Calculated properties

Compound; Space group; Case; lab value; Method; Result
CaMg4Au2 (111); P42/mnm, #136; -; -; r2SCAN meta-GGA; specific surface energy 0.9 J/m^2
Ge2Te3; P-31m, #162; -; -; r2SCAN+rVV10; "elastic shear modulus 13 GPa; Young's modulus 35 GPa"
wurtzite GaP; P63mc; -; "GaP (F-43m): hole mass 0.67 m_e (300 K); GaP (zincblende, F-43m): electron mass 0.35 m_e (X minimum)"; a calculation of effective masses (r2SCAN on HSE06's structure, without spin-orbit coupling); "conduction-band density of states effective mass 0.44 m₀; hole density-of-states effective mass 0.99 m₀; average effective mass of holes 0.62 m₀; closest approach in energy of the next band to the lowest conduction band in the vicinity of the CBM 0.38 eV; m*e along the lightest axis 0.19 m₀; maximum directional electron effective mass 0.55 m₀"
AgInS2; Pna21, #33; -; band gap 1.98 eV (300 K, polarized electroreflectance); HSE06 hybrid DFT; calculated direct gap Eg^dir 1.61 eV
YRhGe2; Immm, #71; -; -; r2SCAN meta-GGA; net magnetization 0.0 μ_B/atom
ordered Cd0.2Zn0.8S; P3m1, #156; -; -; Boltzmann equation in r2SCAN; "fraction of the phonon thermal conductivity carried by interband tunneling at 300 K (r2SCAN BTE) 1.64 %; κph anisotropy ratio (max/min, 300 K, r2SCAN-BTE) 1.79; κ_lat along the lowest-conductivity axis (T = 300 K, BTE, r²SCAN) 7.30 W/m·K; mean relative phonon linewidth at 300 K (r2SCAN) 1.8 %; direction-averaged lattice contribution to the thermal conductivity at 300 K from Boltzmann transport theory at the r2SCAN level 11.16 W/m·K"
palmierite-type Ba3Nb2O8; R-3m; -; -; HSE06, on the structure from r2SCAN; ε∞ (HSE06) 3.43
Ga4Se3; Pnnm, #58; temperature: 300, bands: hse06, carriers: holes, doping: 19; -; strained cells' levels (r2SCAN, without spin-orbit coupling); valence-band deformation potential 3.0 eV